1. W$_{2}$MoSi$_{6}$, thin (001)-oriented layer, film thickness ca. 10 Å, Miller indices {100} in the underlying tetragonal lattice, Nb substitution at the outermost W positions: LDA work function φ 4.9 eV
2. trigonal germanium monohydride (P-3m1, No. 164), 2D sheet, 2 layers thick: r2SCAN+rVV10 z$_{max}$ − z$_{min}$ of the atomic positions 8.826 Å, average spacing between adjacent layers 5.016 Å
3. GaAs (P63/mmc): GGA-PBE length of lattice vector a 3.764 Å, unit-cell edge length c 6.472 Å, crystallographic density D$_{x}$ 6.048 g/cc, mean nearest-neighbour distance 2.709 Å, min. internuclear distance 2.709 Å; vs measured: GaAs (F-43m): density 5.32 g/cm³ (semi-insulating)
4. rhombohedral TaNbC$_{2}$ (R-3m, No. 166), (11-20) surface, 4.7 Å thick: GGA-PBEsol work function φ 4.2 eV
5. trigonal TaNbO$_{3}$Se (P31m, No. 157): PBE+D3(BJ) density of states within about 0.4 eV of the Fermi energy 0.665 states/eV per atom, Ta$_{2}$O$_{3}$Se–Nb$_{2}$O$_{3}$Se mixing energy (P3m1 endmembers as reference) -3.424 meV atom⁻¹
6. cubic strontium titanium trioxide, K$_{\mathrm{Sr}}$ defect, site fraction 1/7: WC computed width of the largest electronic gap close to E$_{F}$ 1.792 eV, computed electronic gap between occupied and empty levels 0.000 eV; vs measured: undoped SrTiO3 (Pm-3m): band gap 3.2 eV (bulk)
7. cubic CrIrCoPb (F-43m, No. 216): PET-OMat-S (machine-learned potential) frequency of the lowest Γ-point optical mode (negative values denote imaginary frequencies) 128.4 cm⁻¹
8. CdSnO3, (0001) film, about 15 Å thick (on the ordered crystal's own axes): PBE+D3 E$_{vac}$ − E$_{VBM}$ 6.3 eV
9. cubic wolfram (Im-3m, No. 229), (111) surface, 15.6 Å thick: AM05 work function φ 4.2 eV; vs measured: work function 4.6 eV ((111) face, clean substrate before CO adsorption)
10. HfZrC2 (P4/nmm), neutral C vacancy (next to 5 Hf and 1 Zr), 32-atom cell: GGA-PBEsol density of states within about 0.4 eV of the Fermi energy 0.198 states/eV per atom
11. CaC2 (I4/mmm): GGA-PBEsol formation energy per atom 0.1 eV per atom; vs measured: formation enthalpy -59.8 kJ/mol, or -0.207 eV/atom (C11, 298 K)
12. orthorhombic CoPd (Pmmm, No. 47): r²SCAN magnetization M 1.1 Bohr magnetons per atom; vs measured: CoPd (alloy, Fm-3m): saturation moment per atom 1.165 μB (magnetic induction)
13. hafnium(IV) oxide, thin (100)-oriented layer, approximately 9 Å thick, with Sn on the outermost Hf sites: GGA-PBEsol mean nearest-neighbour distance 2.072 Å, z$_{max}$ − z$_{min}$ of the atomic positions 7.322 Å, d$_{NN}$ between a substituted site and the rest of the film 2.033 Å
14. hexagonal NbWS$_{4}$ (P-6m2, No. 187), neutral V$_{\mathrm{W}}$ defect, 24-atom host supercell, chemical potentials taken from the elemental phases: LDA (remark: doubtful: it includes the strain energy of another functional's geometry) formation enthalpy 6.5 eV
15. sphalerite (zinc monosulfide), (110) surface, 9.5 Å thick: PBE0@PBE E$_{vac}$ − E$_{VBM}$ 7.2 eV; vs measured: ionisation energy 7.5 eV ((110) face, photoemission)
16. rhombohedral Bi$_{2}$Te$_{2}$Se (R-3m, No. 166), 2D sheet, 3 layers thick: SCAN E$_{vac}$ − E$_{VBM}$ 5.1 eV
17. IrCuAl2 (Cmme), (110) surface, 6.5 Å film: SevenNet-l3i5 (machine-learned potential) γ$_{surf}$ 1.2 J m⁻²
18. Co3NiSi8 (Cmmm), neutral Si vacancy (next to 3 Co and 1 Ni), 24-atom cell, from the pure elements: r²SCAN (remark: doubtful: it includes the strain energy of another functional's geometry) formation enthalpy 2.6 eV
19. monoclinic WMoSi$_{4}$ (C2/m, No. 12), (100) surface, 7.8 Å thick: GGA-PBEsol work function φ 4.5 eV
20. trigonal YScAlN$_{3}$ (P3m1, No. 156), (11-20) surface, 8.0 Å thick: GGA-PBEsol E$_{vac}$ − E$_{VBM}$ 3.2 eV
21. matlockite (PbFCl) (P4/nmm, No. 129), neutral H$_{\mathrm{i}}$ defect, 24-atom host supercell, chemical potentials taken from the elemental phases: GGA-PBEsol (remark: doubtful: it includes the strain energy of another functional's geometry) formation enthalpy 2.3 eV
22. monoclinic NbW$_{2}$GeSi$_{5}$ (Cm, No. 8), neutral Ge$_{\mathrm{W}}$ defect (next to 2 Ge and 8 Si), 27-atom host supercell, chemical potentials taken from the elemental phases: PET-OMAD-S (machine-learned potential) formation enthalpy 3.9 eV
23. trigonal CaMg$_{2}$As$_{2}$ (P-3m1, No. 164), Si$_{\mathrm{As}}$ defect, site fraction 1/12: HSE06 computed width of the largest electronic gap close to E$_{F}$ 1.539 eV, computed electronic gap between occupied and empty levels 0.000 eV
24. monoclinic SnGeS$_{4}$ (P2/m, No. 10), 2D sheet, 3 layers thick: PBE+D3 computed band gap 0.8 eV